C5H8NO8PSr2 (P-1): calculated and measured properties

Volume
- calculated, r2SCAN+rVV10: 10.61 Å³/atom
- lab: 10.93 Å³/atom (295 K, diffraction)